Simulation summary

ordered Zr₀.₅Ti₀.₅Se₂ (P2/m, No. 10), -1% uniaxial strain along [010]; r2SCAN+D3(BJ); average volume per atom: 23.5 A^3/atom; vs lab value: unstrained Zr0.5Ti0.5Se2 (P2/m): volume = 23.13 Å³/atom (diffraction)
CoNiAg (P3m1, No. 156); GGA-PBEsol; ΔEf: 0.28 eV atom⁻¹
NbMo₃Se₇Te (P3m1, No. 156); HSE06+D3(BJ); electronic DOS in a window of about ±0.4 eV centered on the Fermi energy: 0.217 states/eV per atom
Ba₂MnB₂O₆ (C2/m, No. 12), spins alternating (001) planes; MS1; maximum local spin moment: 4.575 μ_B; total energy relative to the ferromagnetically initialized calculation: -10.62 meV per Mn atom
W₂CoIr (Pmma, No. 51), -2.25% biaxial strain in the (010) plane; r²SCAN; electronic DOS in a window of about ±0.4 eV centered on the Fermi energy: 0.715 states/eV per atom; elastic strain energy: 29.56 meV per atom; mean biaxial stress (tension positive): -15.07 GPa
Cu4Hg2SiGeS4Se4 (P1), -2.4% biaxial strain in the (010) plane; r²SCAN; elastic strain energy: 10.44 meV per atom; mean biaxial stress (tension positive): -3.161 GPa
silver(I) arsenate (Ag₃AsO₄) (P4̄3n, No. 218); PET-MAD-S 1.6 (machine-learned potential); average volume per atom: 14.5 A^3/atom; vs lab value: volume = 14.31 Å³/atom (diffraction)
TiTa₂SnS₈ (P2/m, No. 10); rVV10; electronic DOS in a window of about ±0.4 eV centered on the Fermi energy: 0.489 states/eV per atom; Hill-averaged shear modulus GH: 25.13 GPa; Young's modulus (Voigt–Reuss–Hill average): 62.28 GPa; VRH Poisson's ratio: 0.239
ordered CuVSe₁.₅S₁.₅ (Pm, No. 6); GGA-PBEsol; ΔEf: -0.52 eV atom⁻¹
TiPtTe₄ (P2/m, No. 10); vdW-DF-C09; electronic DOS in a window of about ±0.2 eV centered on the Fermi energy: 0.604 states/eV per atom
VPtSe2Te2 (P-3m1); rVV10; net spin moment: 0.22 Bohr magnetons per atom
Fe₅Mn₆Ge (Immm, No. 71); PET-OMat-S (machine-learned potential) (remark: without LO-TO splitting); maximum zone-center phonon frequency (no LO-TO splitting): 274 cm^-1
MoSeTe (Pm), -1% biaxial strain in the (001) plane; r2SCAN+D3(BJ); length of lattice vector a: 6.014 angstrom; b lattice parameter: 3.357 angstrom; c-axis lattice parameter: 13.73 angstrom; density: 7.248 g/cc; average nearest-neighbor distance ⟨dNN⟩: 2.619 angstrom; shortest Mo nearest-neighbour distance: 2.516 angstrom
Li₇TaO₆ (R3, No. 146); DSH; calculated Eg: 7.78 eV
tin ditelluride (SnTe₂) (P6₃mc, No. 186); rev-vdW-DF2; ΔEf: -0.12 eV atom⁻¹
cubic perovskite BaFeO₃, -1.2% uniaxial strain along [001]; r2SCAN+SOC; net spin moment: 0.80 Bohr magnetons per atom; vs lab value: unstrained BaFeO3 (cubic perovskite, Pm-3m): saturation moment per atom = 0.7 μB (powder, in a saturating field, magnetisation)
ordered SbScSe₁.₅Te₁.₅ (R3m, No. 160); r2SCANh; calculated Eg: 0.98 eV
Hf₂MoC₂N (Imm2, No. 44); HSE; electronic DOS in a window of about ±0.2 eV centered on the Fermi energy: 0.282 states/eV per atom
Pb₃CdSe₄ (I4/mmm, No. 139); r²SCAN; ΔEf: -0.65 eV atom⁻¹
barium oxide (BaO) (P6₃mc, No. 186); r²SCAN; c11: 71.65 GPa; c12: 75.18 GPa; c13: 24.63 GPa; c33: 57.73 GPa; c44: 20.59 GPa
Zr4GeCdC2 (P-6m2); MS-B86bl; electronic DOS in a window of about ±0.2 eV centered on the Fermi energy: 0.489 states/eV per atom
AgGaSe₂O₈ (C2/m, No. 12), +3.6% uniaxial strain along [001], other dimensions held; HSE; electron band mass: 0.43 m_e
Pt₃Cu₃Ga₂ (Pmmm, No. 47); PET-OMat-S (machine-learned potential); lowest q = 0 optical phonon frequency ν_opt (minus sign if imaginary): 62.17 cm^-1
SnCd4S3Se2 (R3m); r²SCAN; ΔEf: -0.64 eV atom⁻¹